Au₂ZnSiSe₄ (Pmn2₁); HSE06; mean atomic volume 25.2 Å3/atom
ordered Sc₀.₁Ga₀.₁In₀.₆Al₀.₂N (C2); HSE12s; mean atomic volume 13.6 Å3/atom
YNi6Ge6 (P6/mmm); r2SCAN; mean atomic volume 13.7 Å3/atom
RbNa₂Bi (Pmmn); r2SCAN; mean atomic volume 38.5 Å3/atom
BaLaBi (I4/mmm); PBEsol; mean atomic volume 38.1 Å3/atom
Zr₂Zn₃Al₂Sn (F222); SevenNet-l3i5 (machine-learned potential); mean atomic volume 17.7 Å3/atom
TiMn2Sb (Fm-3m); r2SCAN (remark: doubtful); mean atomic volume 16.1 Å3/atom
Y₃Pt (Pnma); MACE-MPA-0 (machine-learned potential); mean atomic volume 28.0 Å3/atom
CuCd₂GaTe₂S₂ (C2); r2SCAN; mean atomic volume 26.1 Å3/atom
monoclinic bismuth trioxide; SevenNet-0 (machine-learned potential); mean atomic volume 17.1 Å3/atom; vs measured: volume 16.47 Å³/atom (diffraction)
La₂YIn₃Se₅S (P1); HSE06; mean atomic volume 30.4 Å3/atom
Na6CrFeSi2C2O14 (Pm); PET-OMat-S+D3(BJ) (machine-learned potential) (remark: not the ground state); mean atomic volume 11.7 Å3/atom
Ca₃Ag₂AuPSb₂ (Amm2); PBEsol; mean atomic volume 22.3 Å3/atom
ordered RaI₀.₅Br₃.₅ (P1); PET-MAD-S 1.6 (machine-learned potential); mean atomic volume 36.6 Å3/atom
CdInPSe (R3m); PBEsol; mean atomic volume 26.7 Å3/atom
Mn2PtAg (F222); SOGGA11; mean atomic volume 16.0 Å3/atom
PtAl₄Si (R-3m); r2SCAN; mean atomic volume 17.5 Å3/atom
Ir₂Pd₂Co₃NiSi₄ (Fmm2); r2SCAN; mean atomic volume 12.3 Å3/atom
LiBaBi (P4/nmm); r2SCAN; mean atomic volume 32.7 Å3/atom
Cs₂LiFeCl₆ (Fm-3m); PBEsol (remark: not the ground state); mean atomic volume 25.0 Å3/atom
Y₂Co₃Ge (P6₃/mmc); PBEsol; mean atomic volume 15.1 Å3/atom
ordered CsCdBr₂.₅Cl₀.₅ (I4/mmm); PBEsol; mean atomic volume 32.1 Å3/atom
LaNi₂Zn₅ (Immm); PET-OMat-S (machine-learned potential); mean atomic volume 16.8 Å3/atom
ordered MnCoSi₀.₇₅Ge₀.₂₅ (Pm); r2SCAN; mean atomic volume 12.3 Å3/atom
CaAuMgZnGa (C2); HSE06; mean atomic volume 21.1 Å3/atom
MgNi₅As₂ (C2/m); HSE06; mean atomic volume 13.1 Å3/atom
Ta2Se5 (Pmmn); rev-vdW-DF2; mean atomic volume 32.0 Å3/atom
Mn₃FeBC₃ (Pm); r2SCAN; mean atomic volume 8.7 Å3/atom
MgZr₄Cu (P4/mmm); r2SCAN; mean atomic volume 21.3 Å3/atom
Pb₂TiSnO₆ (I4mm); PBEsol; mean atomic volume 12.9 Å3/atom
indium sulphide (Cmc2₁); r2SCAN+D3(BJ)-ATM; mean atomic volume 24.0 Å3/atom; vs measured: In2S3 (R-3c): volume 21.83 Å³/atom (diffraction)
In₃Ga₃N₃PAs₂ (P1); PET-OMAD-S (machine-learned potential); mean atomic volume 18.4 Å3/atom